First-principles data

We ran HSE06+D3 on a sheet of SrH2S2 (two layers, turned 180°, H over H) and found that its calculated band-gap energy is 4.8 eV.
We ran WC on orthorhombic Mn2Ir5Rh5 (Pmmm, orthorhombic) (1 + 1 superlattice) and found that its average DOS within approximately ±0.4 eV of the Fermi level is 1.034 states/eV per atom, its DOS spin polarization near E_F is 22.62 % and its largest atomic spin magnetic moment is 2.624 μB.
When cubic TiCo (Pm-3m, cubic) is calculated with DFT-LDA (remark: doubtful), the magnetic moment per atom is 0.0 μB per atom.
We ran PET-MAD-S 1.6 (machine-learned potential) on hexagonal CsRbAgCuTe2 (P-6m2, hexagonal) (2 + 2 superlattice) and found that its E_f is -0.7 eV atom⁻¹.
We ran r²SCAN on tetragonal FeRuNi2Au4 (P4mm, tetragonal) (1 + 1 superlattice) and found that its calculated band-gap energy is 0.0 eV.
We ran DFT-LDA on SnPbO2 (Pmn21) (2 + 2 superlattice) and found that its hole eff. mass (directional harmonic avg.) is 1.099 m_0.
We ran GGA-PBEsol on cubic CoNi3S4 (P-43m, cubic) and found that its E_f is -0.4 eV atom⁻¹.
We ran GGA-PBEsol on tetragonal ZnCdS2 (P4/nmm, tetragonal) (2 + 2 superlattice) and found that its cell volume per atom is 18 Å3/atom.
When monoclinic Ca2Mg2TaNbN6 (C2, monoclinic) (1 + 1 superlattice) is calculated with PET-MAD-S 1.6 (machine-learned potential), the cell volume per atom is 14 Å3/atom.
We ran r²SCAN on rhombohedral Ta2Rh2Cu2Ni3Pt3 (R3m, rhombohedral) (1 + 1 superlattice) and found that its average DOS within approximately ±0.4 eV of the Fermi level is 0.949 states/eV per atom.
When a nanosheet of LaFI2 is calculated with HSE06+D3, the IP is 7.2 eV.
When CsAuSe2 (P4/mbm) is calculated with GGA-PBEsol, the E_f is -0.6 eV atom⁻¹.
When Nb2IrPtSi2 (Pmc21) (1 + 1 superlattice) is calculated with HSE12, the average DOS within approximately ±0.4 eV of the Fermi level is 0.295 states/eV per atom.
When orthorhombic TaNbRu2Co2Pt2 (Pmmm, orthorhombic) (1 + 1 superlattice) is calculated with revTPSS, the calculated band-gap energy is 0.0 eV.
We ran DFT-LDA on NaSrSb (F-43m) and found that its effective mass of electrons is 0.17 m_0.
When cubic LaZrMn4 (F-43m, cubic) (1 + 1 superlattice) is calculated with GGA-PBEsol, the E_f is 0.1 eV atom⁻¹.
We ran HSE on tetragonal MnCoFe2Al8 (P4/mmm, tetragonal) (2 + 2 superlattice) (remark: doubtful) and found that its E_f is -0.1 eV atom⁻¹.
Experimentally, AgGaSe2 (I-42d) has a formation enthalpy of -239.4 kJ/mol, or -0.6203 eV/atom (298 K, EMF). We ran SevenNet-0+D3(BJ) (machine-learned potential) on tetragonal AgGaSe2 (P-4m2, tetragonal) and found that its E_f is -0.4 eV atom⁻¹.
When monoclinic MgMnW2O8 (P2, monoclinic) (1 + 1 superlattice) is calculated with HSE (remark: not the ground state), the largest atomic spin magnetic moment is 4.370 μB.
Experimentally, AuSn (P63/mmc) has a volume of 22.35 Å³/atom (diffraction). When δ-AuSn (P63/mmc) is calculated with HSE, the cell volume per atom is 23 Å3/atom.
When cubic NbCo4Cu (F-43m, cubic) is calculated with MACE-MPA-0 (machine-learned potential), the compression modulus is 207 GPa.
We ran LDA (VWN) on a nanosheet of CrSCl (two layers, turned 180°, Cl over Cl) and found that its largest atomic spin magnetic moment is 2.796 μB.
Experiment gives HgS (α (cinnabar), P3121) a bulk modulus of 19.4 GPa (298 K). We ran Stillinger-Weber (force field) on beta-HgS (F-43m) and found that its compression modulus is 69 GPa.
We ran SevenNet-l3i5 (machine-learned potential) on trigonal Co2Al2Ge (P-3m1, trigonal) and found that its compression modulus is 149 GPa.
When LiAuP2 (Cc) is calculated with MACE-MPA-0 (machine-learned potential), the compression modulus is 51 GPa.
When Co2PtPdCuSi (Pmm2) (3 + 3 superlattice) is calculated with BEEF-vdW, the average DOS within approximately ±0.4 eV of the Fermi level is 0.979 states/eV per atom, the DOS spin polarization near E_F is -60.42 % and the largest atomic spin magnetic moment is 1.909 μB.
We ran PET-OMat-S (machine-learned potential) on IrRhSi2 (P21/m) (1 + 1 superlattice) and found that its θ_D^el is 416.0 K.
We ran GGA-PBEsol on Ni3Sb (Pm-3m) and found that its average DOS within approximately ±0.4 eV of the Fermi level is 0.770 states/eV per atom.
We ran PET-OMat-S (machine-learned potential) on monoclinic Ni2ZrTi (Pm, monoclinic) (3 + 3 superlattice) and found that its E_f is -0.4 eV atom⁻¹.
When trigonal InAl2NP2 (P3m1, trigonal) is calculated with PET-MAD-S 1.6 (machine-learned potential), the compression modulus is 94 GPa.
When wurtzite GeC (P63mc, hexagonal) is calculated with HSE, the calculated band-gap energy is 3.3 eV.
When Ta5Nb5Mn2 (Pmmm) (1 + 1 superlattice) is calculated with r²SCAN, the average DOS within approximately ±0.4 eV of the Fermi level is 0.985 states/eV per atom.